At the r²SCAN level, Y2MgCo2 in P4/mbm shows a V/N of 21.0 Å3/atom.
According to r2SCAN+rVV10, La4N in Pm-3m has a V/N of 28.5 Å3/atom.
According to r²SCAN, RbAg2ZnF8 in P-1 has a V/N of 15.8 Å3/atom.
According to r²SCAN, BaPd3Zn9 in C2/m has a V/N of 16.8 Å3/atom.
At the r²SCAN level, KSeF5 in Pnma shows a V/N of 15.4 Å3/atom.
At the r2SCAN+U level, Na3UI2Br6 in C2/m shows a V/N of 35.6 Å3/atom.
According to r²SCAN, Ca4GaSn in C2/c has a V/N of 33.1 Å3/atom.
According to r²SCAN, K5Tl3O in Cmcm has a V/N of 33.6 Å3/atom. Experiment gives it a volume of 33.10 Å³/atom (273 K, diffraction).
At the r²SCAN level, Ag2Cr3TaS8 in P2221 shows a V/N of 19.3 Å3/atom.
At the r²SCAN level, LiAgRhCl6 in P-31c shows a V/N of 21.1 Å3/atom.
According to r²SCAN, VMn2As in Fm-3m has a V/N of 14.3 Å3/atom.
At the r2SCAN+U level, alpha-BaV2(P2O7)2 shows a V/N of 12.6 Å3/atom. In the lab, it shows a volume of 12.52 Å³/atom (diffraction).
According to r2SCAN+rVV10, RbAmGeS4 in P21 has a V/N of 26.6 Å3/atom.
At the r²SCAN level, YIr6Ge3Si in P-6m2 shows a V/N of 15.4 Å3/atom.
At the r²SCAN level, MnCoGa in I4mm shows a V/N of 12.8 Å3/atom.
According to r²SCAN, KTbMo2O8 in Pbcn has a V/N of 15.6 Å3/atom. Experiment gives KTbMo2O8 (Pbcn) a volume of 15.33 Å³/atom (100 K, diffraction).